First-principles data

Na2Li7As3 (P4/mmm)
functional: r²SCAN
remark: without LO-TO splitting
highest optical phonon frequency at Γ: 433 cm^-1

DySBr (Pmmn)
functional: r2SCAN+D4
remark: without LO-TO splitting
highest optical phonon frequency at Γ: 311 cm^-1

cryolite (sodium hexafluoroaluminate)
functional: r²SCAN
remark: without LO-TO splitting
highest optical phonon frequency at Γ: 627 cm^-1
experiment: highest zone-centre phonon 608 cm⁻¹ (powder, 295 K, ATR infrared)

Ge3SeS2 (Pnma)
functional: r²SCAN
remark: without LO-TO splitting
highest optical phonon frequency at Γ: 324 cm^-1

HgCsAs (#63)
functional: r²SCAN
remark: without LO-TO splitting
highest optical phonon frequency at Γ: 228 cm^-1

AlMgF₅ (#15)
functional: r2SCAN+rVV10
remark: without LO-TO splitting
highest optical phonon frequency at Γ: 762 cm^-1

niobium oxyphosphate (#9)
functional: r²SCAN
remark: without LO-TO splitting
highest optical phonon frequency at Γ: 1157 cm^-1

HT-clinoenstatite magnesium metasilicate
functional: r²SCAN
remark: without LO-TO splitting
highest optical phonon frequency at Γ: 1077 cm^-1
experiment: MgSiO3 (R-3): highest zone-centre phonon 802 cm⁻¹ (powder, 293 K, Raman spectroscopy)

Cs3BiBr6 (C2/c)
functional: r2SCAN+rVV10
remark: without LO-TO splitting
highest optical phonon frequency at Γ: 167 cm^-1

sodium tin bromide (#173)
functional: r2SCAN+rVV10
remark: without LO-TO splitting
highest optical phonon frequency at Γ: 204 cm^-1

gold(III) phosphate (#15)
functional: r²SCAN
remark: without LO-TO splitting
highest optical phonon frequency at Γ: 1094 cm^-1

Li2Be2O3 (C2/m)
functional: r²SCAN
remark: without LO-TO splitting
highest optical phonon frequency at Γ: 908 cm^-1